Simulation summary

HSE06@PBE predicts that the (11-20) surface plane of CuPt-ordered Ga0.5Al0.5As (4.0 Å slab) has a CBM depth below vacuum of 3.4 eV.
GGA-PBEsol predicts that Pb substituting for Al in CuZn2AlSe4 [I-42m] (1 in 4) has a computed electronic gap between occupied and empty levels of 0.000 eV.
GGA-PBE predicts that N substituting for O (5-fold site) in Ti4O5 [I4/m] (1 in 20) has a ΔE_sub of 1.5 eV.
GGA-PBEsol predicts that ScPb2TaO6 [Pmm2] has a lattice parameter a of 4.007 Å, a lattice parameter b of 8.103 Å and a c-axis length of 4.172 Å.
r²SCAN gives Vac_La^{0} in fcc La (pure-element reservoirs, 36-atom supercell) a formation energy E_f of 1.4 eV.
GGA-PBEsol gives the (1 0 0) surface plane of Ba3Al2Si2 [Immm] (6.4 Å slab) a computed bandgap of 0.0 eV.
GGA-PBEsol gives Cl_S in Zr2N2S [C2/m] ((11-20)-oriented, in-plane biaxial strain of +2.4%, 1 of 7 sites doped) a lattice parameter a of 6.375 Å, a lattice parameter b of 3.534 Å, a c-axis length of 6.523 Å, a mean dopant-site bond length (CN = 18) of 3.213 Å and a relative change in volume per atom of 0.381 %.
PET-OMAD-S (machine-learned potential) predicts that the (1 0 0) surface plane of In3P2As [I-4m2] (4.2 Å slab) has a specific surface energy of 0.5 J/m2.
PBEsol+D3(BJ) gives a nanosheet of GeSSe [P3m1] (4L) a computed bandgap of 0.0 eV.
GGA-PBEsol gives the (1 0 0) surface plane of InGa2Sb3 [Imm2] (6.6 Å slab) a specific surface energy of 0.5 J/m2.
MACE-MPA-0+D3(BJ) (machine-learned potential) gives a neutral As vacancy in skutterudite CoAs3 [Im-3] (32-atom cell, Co-rich) a formation energy E_f of 2.3 eV.
In experiments on AlN (P63mc), the volume is 10.43 Å³/atom (diffraction). GGA-PBEsol gives zinc-blende AlN a V/N of 10 Å^3/atom.
As measured, TiAl (P4/mmm) has a formation enthalpy of -72.8 kJ/mol (298 K). GGA-PBE gives TiAl [P-6m2] (remark: doubtful: it includes the strain energy of another functional's geometry) a formation enthalpy of -0.2 eV/atom.
GGA-PBE predicts that the (1 1 1) surface plane of GdPd3 [Pm-3m] (9.4 Å slab) has a net magnetization of 1.8 μ_B/atom.
GGA-PBEsol gives In_Co^{0} in Co3In2S2 [R-3m] (supercell of 28 atoms) a greatest distance moved by any host atom of 0.535 Å.
GGA-PBEsol predicts that the (0 1 0) surface plane of Ru4CoNiAl6 [Cmmm] (6.2 Å slab) has a computed bandgap of 0.0 eV.
LDA (VWN) gives hcp Zn an electronic DOS in a window of about ±0.4 eV centered on the Fermi energy of 0.201 states/eV per atom.
RPBE predicts that the (001) surface of BiAsO4 [I41/a] (5.9 Å film) (remark: doubtful: it includes the strain energy of another functional's geometry) has a specific surface energy of 0.2 J/m2.
HSE06@PBE gives a nanosheet of SnHgSe2 [Cm] (4L) a computed bandgap of 1.0 eV.
GGA-PBEsol gives Ga2Al2P3As [Amm2] a computed largest energy gap near the Fermi level of 1.292 eV and a computed electronic gap between occupied and empty levels of 1.292 eV.
GGA-PBEsol predicts that Mn substituting for Li in Heusler LiAg2In [Fm-3m] (1 in 8) has a lattice parameter a of 6.480 Å, a mean dopant-site bond length (CN = 8) of 2.808 Å and a relative change in volume per atom of 0.155 %.
LDA predicts that the (0 0 1) surface plane of NaSb [P21/c] (11.0 Å slab) (remark: doubtful: it includes the strain energy of another functional's geometry) has a specific surface energy of 0.3 J/m2.
GGA-PBE predicts that NaLi2N3C3O3 [Cm] has a low-frequency dielectric constant of 8.
SevenNet-l3i5 (machine-learned potential) gives the (1 0 0) surface plane of PtPdSi [C2/m] (13.1 Å slab) (remark: doubtful) a specific surface energy of 1.2 J/m2.
HSE06@PBE gives a (0001) surface slab of Ge3N4 (~8 Å thick, outermost N replaced by P) an ionization potential (IP) of 6.6 eV.
LDA predicts that the (1 0 0) surface plane of CaZn2Ge2 [P4/nmm] (8.5 Å slab) has a work function of 4.2 eV.
GGA-PBE gives 1T-TiSe2 an electronic DOS in a window of about ±0.2 eV centered on the Fermi energy of 0.309 states/eV per atom and an avg. Fermi velocity vF of 4.182 10⁵ m/s.
PBEsol+D3(BJ) predicts that GaAlO3 [Cm] (remark: doubtful: it includes the strain energy of another functional's geometry) has a formation enthalpy of -2.5 eV/atom.
GGA-PBEsol gives Vac_Si^{0} (next to 1 Ge and 3 Si) in ordered Si0.5Ge0.5 [Ama2] (Ge-rich environment, 32 atoms per supercell) (remark: doubtful: a label or description may not fit the structure that was computed) a formation energy E_f of 2.2 eV.
GW (G0W0@PBE) predicts that ZrSn3O8 [I-42m] has a computed bandgap of 2.6 eV.
GGA-PBEsol gives Nb substituting for W (next to 8 Al and 4 Cu) in W2NiCuAl4 [P4/mmm] (12.5% Nb) an electronic DOS in a window of about ±0.4 eV centered on the Fermi energy of 0.770 states/eV per atom.
GGA-PBEsol predicts that SrHfZn2Cd2Sb4 [P2/m] has an electronic DOS in a window of about ±0.4 eV centered on the Fermi energy of 0.379 states/eV per atom.